First-principles data

When TiSn₂Se₆ [R3̄] is calculated with PBE+D3(BJ), the lattice constant a is 6.587 Å and the lattice constant c is 17.24 Å.
When a (110)-oriented silver indium telluride chalcopyrite surface (slab thickness = 6.7 Å) is calculated with LDA, the electron affinity is 4.71 eV.
We ran PBEsol on a (010)-oriented ordered Ga₀.₄Al₀.₆P₀.₈As₀.₂ surface [Cm] (slab thickness = 3.9 Å) and found that its computed band gap is 1.95 eV.
When Ga₃NSb₂ [I4̄m2] is calculated with PBEsol, the lattice constant a is 3.907 Å, the lattice constant c is 17.07 Å, the density is 5.949 g/cm³, the mean distance to the nearest neighbour is 2.348 Å and the shortest distance between two atoms is 2.131 Å.
We ran PBE on a (110)-oriented MnCoNi₂ surface [Pmmm] (slab thickness = 4.1 Å) and found that its work function is 4.68 eV.
When a neutral magnesium-on-indium antisite defect (Mg_In) (next to 10 In and 2 Mg) in MgIn₅ [P6̄2m] (36-atom supercell) is calculated with PBE, the density of states within about 0.4 eV of the Fermi level is 0.479 states/eV per atom.
When carbon-site boron (B_C) (site 5 of 5) in Sn₆C₅Ge [P3m1] (sublattice concentration 1/15) is calculated with rVV10, the density of states within about 0.4 eV of the Fermi level is 0.105 states/eV per atom.
When a (112̄0)-oriented ScInAlN₃ surface [P3m1] (slab thickness = 6.2 Å) is calculated with PBE, the electron affinity is 3.88 eV.
We ran RPBE on the (10-10) surface of Ga3AlIn2N6 [P31m] (14.8 Å film) and found that its ionization potential is 5.27 eV.
When silicon-site indium (In_Si) (site 2 of 2) in VSiC₂ [P3m1] (sublattice concentration 1/8) is calculated with PET-MAD-S 1.6 (machine-learned potential), the substitution energy is 3.42 eV.
When Na2IrO3 (C2/m) is measured, the ordered moment is 0.22 μB (single crystal, for Ir, single-crystal neutron diffraction). When honeycomb sodium iridate is calculated with PBE, the density of states within about 0.4 eV of the Fermi level is 0.453 states/eV per atom, the spin polarisation near the Fermi level is -45.39 % and the largest spin moment on one atom is 0.625 μB.
We ran PBE on gallium-site lead (Pb_Ga) in A15 Nb₃Ga (sublattice concentration 1/8) and found that its substitution energy is 1.31 eV.
We ran r2SCAN on a (101̄0)-oriented VMoN₂ surface [P3̄m1] (slab thickness = 7.2 Å) and found that its surface energy is 2.34 J/m².
We ran r2SCAN on a neutral Hg-on-Cd antisite (site 2 of 2) in Cd2HgZnTe4 [P3m1] (32-atom cell) and found that its mean outward shift of the defect site's first shell of neighbours is 0.007 Å and its largest shift of a host atom is 0.020 Å.
When a (112̄0)-oriented ordered Mg₀.₅Cd₀.₅S₀.₅Se₀.₅ surface [P3m1] (slab thickness = 16.7 Å) is calculated with PBEsol, the ionization potential is 6.20 eV.
We ran HSE06 on ordered Sc₀.₂₅In₀.₂₅Al₀.₅N [P3m1] and found that its computed band gap is 2.70 eV.
When a (112̄0)-oriented delafossite AgRhO₂ surface (slab thickness = 6.2 Å) is calculated with PBE, the mean distance to the nearest neighbour is 2.034 Å, the distance between the film's outermost nuclei is 4.495 Å and the shortest distance between two atoms is 1.995 Å.
We ran SevenNet-l3i5 (machine-learned potential) on Ta2NbSi9C12 [P31m] and found that its bulk modulus is 192 GPa.
We ran r2SCAN on neutral copper at an interstitial site (Cuᵢ) in TaSi₃C₂Ge₂ [Pm] (32-atom supercell) and found that its density of states within about 0.4 eV of the Fermi level is 0.216 states/eV per atom.
We ran HSE06 on calcite-type GaBO3 [R-3c] and found that its computed widest gap near the Fermi level is 6.257 eV and its computed gap between filled and empty levels is 6.257 eV.
We ran r²SCAN+rVV10 on a sheet of WSSe [R3m] (number of layers: 1) (remark: doubtful) and found that its ionization potential is 5.27 eV.
When a (110)-oriented rock-salt lead(II) sulfide surface (slab thickness = 8.5 Å) is calculated with PET-OMat-S (machine-learned potential), the surface energy is 0.25 J/m².
We ran r2SCAN on ordered Mg₀.₅Zn₀.₅S₀.₇₅Se₀.₂₅ [Pmm2] and found that its volume is 21.8 Å³ per atom.
We ran PBE on a (0001)-oriented LiAg₂ surface [P3̄m1] (slab thickness = 20.5 Å) and found that its density of states within about 0.2 eV of the Fermi level is 0.287 states/eV per atom.